DFT results

When orthorhombic Na2PdSe2 in Immm, orthorhombic is calculated with HSE, the computed band-gap energy is 1.0 eV.
When tetragonal LuAcCl6 in P42/m, tetragonal is calculated with HSE, the computed band-gap energy is 5.8 eV.
When rhombohedral SrPtO3 in R-3, rhombohedral is calculated with HSE, the computed band-gap energy is 3.1 eV.
We ran r²SCAN on CaSiF6 in Cmc21 and found that its computed band-gap energy is 8.8 eV.
We ran HSE on orthorhombic Ra2HgAs2 in Ibam, orthorhombic and found that its computed band-gap energy is 1.0 eV.
When monoclinic AgAuBr4 in P21/c, monoclinic is calculated with HSE06 with spin-orbit coupling, the computed band-gap energy is 1.1 eV.
When cubic Cs2CaSnCl6 in Fm-3m, cubic is calculated with HSE, the computed band-gap energy is 4.5 eV.
When HgTaI2Br5 in P1 is calculated with r2SCAN+D4, the computed band-gap energy is 2.0 eV.
We ran HSEsol on triclinic CsInSn2Te6 in P1, triclinic and found that its computed band-gap energy is 1.0 eV.
We ran HSE on KCaBi in P-62m and found that its computed band-gap energy is 0.6 eV.
We ran HSE on KGaB2O5 in C2 and found that its computed band-gap energy is 6.2 eV.
When trigonal Cu4Mg5S7 in P-3m1, trigonal is calculated with HSE, the computed band-gap energy is 2.7 eV.
We ran HSE on orthorhombic HgBr2 (mercury(II) bromide) in Cmc21, orthorhombic and found that its computed band-gap energy is 3.3 eV. When it is measured, the band gap is 3.3 eV.
We ran HSE on monoclinic CsTlO2 in C2/c, monoclinic and found that its computed band-gap energy is 2.2 eV.
When tetragonal LiCoAs in P4/nmm, tetragonal is calculated with HSE, the computed band-gap energy is 0.0 eV.
When hexagonal Li4OI2 in P-6, hexagonal is calculated with GGA-PBE, the computed band-gap energy is 2.6 eV.
When monoclinic Ag2ZnZr2F14 in C2/m, monoclinic is calculated with DD-r2SCANH with spin-orbit coupling, the computed band-gap energy is 1.9 eV.
We ran HSE on monoclinic Na2CdIrO4 in C2/m, monoclinic and found that its computed band-gap energy is 1.2 eV.
When monoclinic Ir2SbAsTe2 in P21, monoclinic is calculated with HSE, the computed band-gap energy is 1.3 eV.
We ran r2SCAN+U+rVV10 on orthorhombic Fe3O2Br5 in Pmn21, orthorhombic and found that its computed band-gap energy is 1.9 eV.
When monoclinic NaTm(SO4)2 in P21/m, monoclinic is calculated with HSE (remark: 4f levels left out), the computed band-gap energy is 7.8 eV.
We ran DD-RSH-CAM with spin-orbit coupling on rhombohedral GaGeTe (gallium germanium telluride) in R-3m, rhombohedral and found that its computed band-gap energy is 0.9 eV.
When rhombohedral Na3O(CN) in R3m, rhombohedral is calculated with HSE, the computed band-gap energy is 4.5 eV.
When tetragonal AgBi2O2I3 in P4/nmm, tetragonal is calculated with HSE, the computed band-gap energy is 1.4 eV.
We ran r2SCAN+rVV10 on trigonal La2GeBr2 in P-3m1, trigonal and found that its computed band-gap energy is 0.6 eV.
When K2AgRhF6 in R3 is calculated with r²SCAN, the computed band-gap energy is 2.7 eV.
We ran r2SCAN+U on Li3Cr2O5 in P1 and found that its computed band-gap energy is 0.3 eV.
We ran r2SCAN+D4 on tetragonal PtCOCl2 in P-4, tetragonal and found that its computed band-gap energy is 1.9 eV.
We ran HSE on orthorhombic SrSnCl4 in Pmc21, orthorhombic and found that its computed band-gap energy is 3.9 eV.
When monoclinic NaFe(BF4)F2 in P2/c, monoclinic is calculated with r²SCAN, the computed band-gap energy is 1.3 eV.
When NbOI3 in P-421m is calculated with r2SCAN+rVV10, the computed band-gap energy is 0.9 eV.
When hexagonal W5MoC6 in P-62m, hexagonal is calculated with r²SCAN, the computed band-gap energy is 0.0 eV.